According to PBEsol, GaN3ScY (Imm2, no. 44) has a formation energy per atom of -1.3 eV per atom.
At the vdW-DF-cx level, Ca2N (R-3m) shows a theoretical band-gap energy of 0.0 eV.
According to PBEsol, ordered Sc0.5In0.5N (P3m1, no. 156) has a static k value of 13.
At the GFN1-xTB (tight binding) level, SnSi7 (P-43m) shows a Vickers hardness HV from an empirical formula of 5.946 GPa, a longitudinal sound speed in the polycrystalline material of 6.950 km s⁻¹, a polycrystalline transverse sound velocity of 3.716 km s⁻¹ and a Debye temperature ΘD from the average sound velocity of 434.8 K.
According to PBEsol, LuO7ScSi2 (C2, no. 5) (+1.2% biaxial strain in the (100) plane) has a total energy per atom referenced to zero strain of 2.306 meV atom⁻¹ and an average in-plane stress (tensile positive) of 2.576 GPa.
At the LDA level, germanium shows an average volume per atom of 22 A^3/atom. In experiments on it, the volume is 22.64 Å³/atom (298 K, diffraction).
According to r2SCAN, Au2CuSn3 (Cm, no. 8) (-1% biaxial strain in the (010) plane) has a first-shell Au bond distance (max.) of 2.956 Å and a relative change in the (010) interplanar spacing of 1.154 %.
According to HSE06@PBE, α-tungsten(VI) oxide (P4/nmm, no. 129) (-1.5% biaxial strain in the (110) plane) has a theoretical band-gap energy of 2.2 eV. Experiment gives unstrained WO3 (phase not stated) a band gap of 2.7 eV (indirect, approximate).
According to MACE-MPA-0 (machine-learned potential), AsCd2Cl (P3m1, no. 156) (remark: without LO-TO splitting) has an ω_max(Γ) of 206 cm-1.
At the PBE level, BiSbSe3 (Immm, no. 71) shows an average volume per atom of 28 A^3/atom.
At the r2SCAN level, CuPt-ordered In2PAs (R3m) (remark: without LO-TO splitting) shows an ω_max(Γ) of 305 cm-1.
At the PBE level, CuNb (R-3m, no. 166) shows a formation energy per atom of 0.2 eV per atom.